First-principles data

When Cu4FeS4 (I-42m) is calculated with DFT-r2SCAN, the bulk modulus is 85 GPa.
When Ca2Mg2OF6 (Fd-3m) is calculated with DFT-r2SCAN, the bulk modulus is 98 GPa.
We ran DFT-r2SCAN on Co3Ni4H3 (R-3m) and found that its bulk modulus is 205 GPa.
We ran DFT-r2SCAN on Fe5PdSb4 (Cm) and found that its bulk modulus is 86 GPa.
When K12BiInSn4O18 (Cm) is calculated with r²SCAN+rVV10, the bulk modulus is 54 GPa.
We ran DFT-r2SCAN on Ag3CdFe3F14 (R-3m) and found that its bulk modulus is 62 GPa.
We ran DFT-r2SCAN on Zn2InAsN4 (Pmn21) and found that its bulk modulus is 163 GPa.
We ran DFT-r2SCAN on Li5AlSe4 (P-42m) and found that its bulk modulus is 38 GPa.
We ran DFT-r2SCAN on Fe4Al4Ge (P4/m) and found that its bulk modulus is 98 GPa.
We ran r²SCAN+rVV10 on SnSe2 (Pa-3) and found that its bulk modulus is 41 GPa.
When Mg5Ni2O8 (Immm) is calculated with r²SCAN+U, the bulk modulus is 161 GPa.
We ran DFT-r2SCAN on SrY2O4 (Pnma) and found that its bulk modulus is 121 GPa.
We ran DFT-PBEsol on L12 ScAl3 (Pm-3m) and found that its bulk modulus is 92 GPa. As measured, it has a bulk modulus of 99 GPa (L1_2, 298 K).
When cubic RuTe2 is calculated with DFT-r2SCAN, the bulk modulus is 120 GPa.
When ZnGa2Te4 (Pc) is calculated with r²SCAN+rVV10, the bulk modulus is 35 GPa. In the lab, ZnGa2Te4 (alloy, I-42m) shows a bulk modulus of 39.8 GPa (295 K, diamond-anvil X-ray diffraction to 12.1 GPa).
When antifluorite Li2Se (Fm-3m) is calculated with DFT-r2SCAN, the bulk modulus is 35 GPa.
We ran DFT-r2SCAN on ZnCr2TiN2 (P63/mmc) and found that its bulk modulus is 164 GPa.
We ran DFT-r2SCAN on MnInO3 (P63cm) and found that its bulk modulus is 187 GPa.
When MnMo2O4 (Fd-3m) is calculated with r²SCAN+U, the bulk modulus is 156 GPa.
We ran DFT-r2SCAN on BaSm2CuO5 (P4/mbm) and found that its bulk modulus is 140 GPa.
When Li4Ni3Pd3Nb2O16 (C2/m) is calculated with r²SCAN+U, the bulk modulus is 143 GPa.
When NaMgPS4 (I-4) is calculated with r²SCAN+rVV10, the bulk modulus is 28 GPa.
When Li2FeV(P2O7)2 (P1) is calculated with r²SCAN+U, the bulk modulus is 69 GPa.
We ran DFT-r2SCAN on SrFeAlGe2 (P3m1) and found that its bulk modulus is 60 GPa.
We ran DFT-r2SCAN on NiTh5N4 (R3m) and found that its bulk modulus is 144 GPa.
When Mg2CoB2 (Pbam) is calculated with DFT-r2SCAN, the bulk modulus is 89 GPa.
When BeAl2VO6 (P21/c) is calculated with r²SCAN+U, the bulk modulus is 233 GPa.
We ran DFT-r2SCAN on Ba4TiTa3O12 (Im-3m) and found that its bulk modulus is 170 GPa.
We ran r²SCAN+rVV10 on Sr2SBr2 (R-3m) and found that its bulk modulus is 21 GPa.
We ran DFT-r2SCAN on Pd5Ge (C2/m) and found that its bulk modulus is 170 GPa.
When RbPO3 (Cmcm) is calculated with DFT-r2SCAN, the bulk modulus is 24 GPa.
When Ca3NbO6 (R-3) is calculated with DFT-r2SCAN, the bulk modulus is 109 GPa.